Computed values

r2SCAN predicts that a nanosheet of MoS2 (uniaxial Δa/a0 = +2% at fixed transverse dimensions, with a the shortest lattice vector) has an ionization potential of 6.04 eV. GW (G0W0 from PBEsol) predicts that rock-salt SrTe in Fm-3m has a calculated smallest direct gap of 3.534 eV. Experiment gives it a smallest direct gap of 3.6 eV (optical spectroscopy).